DFT results

Compound	Space group	System	Method	Remark	Result	observed
rhombohedral Al4CdAs4Se	R3m, #160	-	r²SCAN	-	lattice thermal conductivity along the most conductive direction at room temperature (BTE, r2SCAN) 21.21 W/m-K	-
chalcopyrite copper gallium ditelluride	-	-	HSE	-	κ_ph(300 K) along a from HSE06 Boltzmann transport calculations 9.78 W/m-K; lattice thermal conductivity along the b axis at room temperature from the Boltzmann transport equation with HSE06 9.78 W/m-K; HSE06 lattice thermal conductivity κ_lat in the c direction at room temperature from the phonon Boltzmann equation 10.24 W/m-K; MFP below which phonons contribute 50% of κ_lat at room temperature (HSE06, BTE) 159.7 nm; mean lattice contribution to the thermal conductivity at room temperature with all elements monoisotopic (Boltzmann equation, HSE06) 10.11 W/m-K; fractional four-phonon scattering rate Γ_4/Γ_tot of heat-carrying phonons at room temperature from the HSE06 Boltzmann transport equation (BTE) 15.0 %	thermal conductivity 8 W/(m K) (polycrystal, 295 K, laser flash with Dulong-Petit heat capacity), thermal conductivity 0.064 W/(cm K), or 6.4 W/(m K) (chalcopyrite)
LiCrSi2O6	C2/c	-	r2SCAN+U	-	bulk modulus B_0 136 GPa	-
tetragonal Pb2Pd2K	I4/mmm, #139	-	r²SCAN	-	⟨ε_2^inter⟩ (λ = 800–2500 nm) 13.6; spectrally averaged (700–1350 nm) volume-normalised absorption of a small nanosphere in water 7.8 μm² per μm³; spectrally averaged (400–700 nm) volume-normalised absorption of a small nanosphere in water 24.6 μm² per μm³	-
Sc3AlO	Pm-3m	-	isotropic Eliashberg theory in r2SCAN	-	superconducting T_c within the isotropic approximation to Eliashberg theory 0.5 K	-
cubic germanium oxide (GeO2)	Pa-3, #205	wavelength: 248, thickness: 2000, diameter: 50, bias: 3, gap: HSE06, bands: semilocal, electron mobility: 190	a device simulation on DFT inputs	with an input set by hand	electron mobility (μ_e) in the PD 190.0 cm² V⁻¹ s⁻¹	-
orthorhombic Cr3Mo	Cmcm, #63	-	r²SCAN	-	magnetization M 0.03 μB/atom	-
tetragonal SnHg2GeAs4	I-4, #82	-	r²SCAN	-	visible light transmittance of a film 10 nm thick 36 %; Q_LSP (−ε′/ε″) at 633 nm 0.00; reflectance at 633 nm 41 %; difference in reflectivity between polarization directions at a wavelength of 633 nm 5 points; CIELAB a* − b* 5.8	-